First-principles data

When copper aluminate spinel is calculated with r²SCAN+D4, the spin moment per Cu atom is 0.69 Bohr magnetons. When orthorhombic CuGeO3 in Pmma is calculated with PBE+D3, the spin moment per Cu atom is 0.57 Bohr magnetons. We ran PBE0 on perovskite potassium copper fluoride in I4/mcm, no. 140 and found that its spin moment per Cu atom is 0.81 Bohr magnetons. In the lab, it shows an ordered moment of 0.49 μB (for Cu, neutron diffraction). We ran optB88-vdW on CuCdSe$_2$O$_6$ in P2$_1$/c, no. 14 and found that its spin moment per Cu atom is 0.59 Bohr magnetons.